Computed values

1. trigonal PtAu2Te6 (P-31m): r2SCAN+rVV10 spin polarisation of the current, negative for the minority spin 0.0 %, root-mean-square Fermi velocity 9.09 10⁵ m/s, lowest plasma frequency of any direction 5.33 eV, resistivity times mean free path 15.1 10⁻¹⁶ Ω m², resistivity times mean free path, along the best axis 12.8 10⁻¹⁶ Ω m², resistivity times mean free path, along the worst axis 16.7 10⁻¹⁶ Ω m²
2. rhombohedral LiCuS (R-3m): the Wannier-Mott model (on r2SCAN's masses and permittivity) radius of the exciton by the Wannier-Mott model 15.7 Å, binding energy of the exciton by the Wannier-Mott model 0.076 eV
3. cubic caesium silver bismuth chloride: r2SCAN mean electron effective mass 0.38 electron masses
4. ThTe (Pm-3m): r2SCAN+rVV10 width of the hyperbolic range of photon energy 0.00 eV, chroma C* 14, lightness L* 67, redness a* 2, yellowness b* 14, least plasma energy over polarisations 4.38 eV
5. Mg2AsI (P-3m1): r2SCAN+rVV10 formation energy -0.93 eV per atom
6. inverse spinel magnesium thioindate (Imma): HSE06 computed band gap 2.00 eV
7. orthorhombic Cs2S3 (dicesium trisulfide) (Cmc2_1): r2SCAN+rVV10 volume 33.4 Å³ per atom [measured: volume 34.21 Å³/atom (diffraction)]
8. trigonal MgBi (P-3m1): r2SCAN volume 31.4 Å³ per atom
9. tetragonal MgNH (magnesium imide) (P4/nmm): r2SCAN density-of-states mass of the electrons 0.32 mₑ, electron mass in the lightest direction 0.29 mₑ, electron mass in the heaviest direction 0.43 mₑ, electrons' distance to the next band at their edge 1.79 eV, density-of-states mass of the holes 4.00 mₑ, hole mass in the lightest direction 1.53 mₑ
10. cubic LiVIrGa (F-43m): r2SCAN+rVV10 formation energy -0.57 eV per atom
11. monoclinic Na3SbO4 (trisodium antimonate) (P2/c): r2SCAN mean lattice thermal conductivity with one isotope of each element at 300 K by the Boltzmann equation in r2SCAN 3.36 W/(m K), share of the heat-carrying phonons' scattering that is by four-phonon collisions at 300 K by the Boltzmann equation in r2SCAN 17 %
12. rhombohedral Li8SrPt (R-3): r2SCAN volume 24.1 Å³ per atom
13. rhombohedral CsHfS2 (R-3m), wavelength: 633, thickness: 10: PBE, for the best-conducting or the mean polarisation photon energy at which transitions between bands give an ε2 of 1 for the best-conducting or the mean polarisation 1.12 eV
14. orthorhombic Hf2BeSi (Amm2): r2SCAN volume 16.2 Å³ per atom
15. cubic MnFe2As (Fm-3m): r2SCAN largest atomic moment 3.01 μB, magnetisation 0.00 T, size of the spin polarisation at Fermi level 0.0 %, lead of parallel spins over the best other order -35.3 meV per magnetic atom
16. α-tungsten silicide: PBEsol product of λ and the phonons' mean square energy 82 meV², logarithmic mean energy of the phonons that couple 23.7 meV
17. NaSrYWO6 (F-43m): r2SCAN computed band gap 2.98 eV
18. orthorhombic ScGeSi (Cmcm): r2SCAN, from the optical spectrum plasma energy of the free electrons 5.64 eV
19. LiMg2Hg2Al (Pmma): r2SCAN formation energy -0.19 eV per atom
20. RaBaN2H2 (P21/m): HSE06 computed least direct gap 2.07 eV, computed band gap with spin-orbit coupling 1.95 eV
21. rhombohedral Rb4HgAs2 (R-3m): r2SCAN computed Kane energy of the transition across the least direct gap 0.00 eV
22. Mg2RhSi (F-43m): r2SCAN formation energy -0.32 eV per atom
23. cubic InSn3Te4 (Pm-3m): PBE formation energy -0.28 eV per atom
24. monoclinic LiPb2InSe4 (P2/m): r2SCAN+rVV10 net magnetic moment 0.00 μB per atom